Calculated properties

- HfY2N3 (space group P-3m1, No. 164), substitutional Zr impurity at the Hf site (Zr_Hf), site fraction 1/4: r²SCAN substitution energy E_sub -0.01 eV
- Cr3W3Pt2 (space group R32): PBEsol cell volume per atom 14.0 Å^3/atom
- CoZrGe (0 0 1) (space group Pnma, No. 62), 10.7 Å thin film: HSE06 (remark: doubtful: it includes the strain energy of another functional's geometry) specific surface energy 2.65 J/m²
- Na2MgAlF7 (space group Imma), neutral Na vacancy (4-fold site), 44-atom cell: SOGGA11 theoretical largest gap near EF 8.100 eV, theoretical E_LUMO − E_HOMO 0.000 eV
- Rb2SeBr4 (space group I4/mmm), I substituting for Br, 1 in 16: HSE06 lattice constant a 7.822 Å, unit cell dimension c 9.275 Å, average distance from the impurity site to its closest neighbour 2.738 Å, volume change per atom 1.496 %
- AuRhMg2 (space group P4/mmm, No. 123), neutral Rh vacancy (V_Rh), 32-atom simulation cell: HSE06 density of states N(E) averaged over approximately EF ± 0.4 eV 0.241 states/eV per atom
- Ga2Te3Se2 (space group C2/m, No. 12): HSE06+D3(BJ) bulk modulus 27 GPa
- VPbO3Cl (space group Pnma, No. 62): DD-RSH-CAM theoretical largest gap near EF 4.146 eV, theoretical E_LUMO − E_HOMO 4.146 eV; vs expt.: band gap 2.25 eV (powder, diffuse reflectance)
- AlGa5Y (space group P4/mmm, No. 123): PET-OMAD-S (machine-learned potential) formation energy -0.26 eV atom⁻¹
- RhTiAs (1 1 0) (space group F-43m, No. 216), 8.2 Å thin film: N12-SX CBM depth below vacuum 3.56 eV
- Ti3NbMn4 (space group Pmmm), W substituting for Ti (14-fold site), 1 in 12: PET-OMAD-S (machine-learned potential) substitution energy E_sub -0.12 eV
- Zn5CdS5Se (space group R3, No. 146), neutral Cu interstitial defect (Cu_i), 24-atom simulation cell: r2SCAN+rVV10 (remark: doubtful) M_tot per cell 0.333 Bohr magnetons, maximum local spin moment 0.052 Bohr magnetons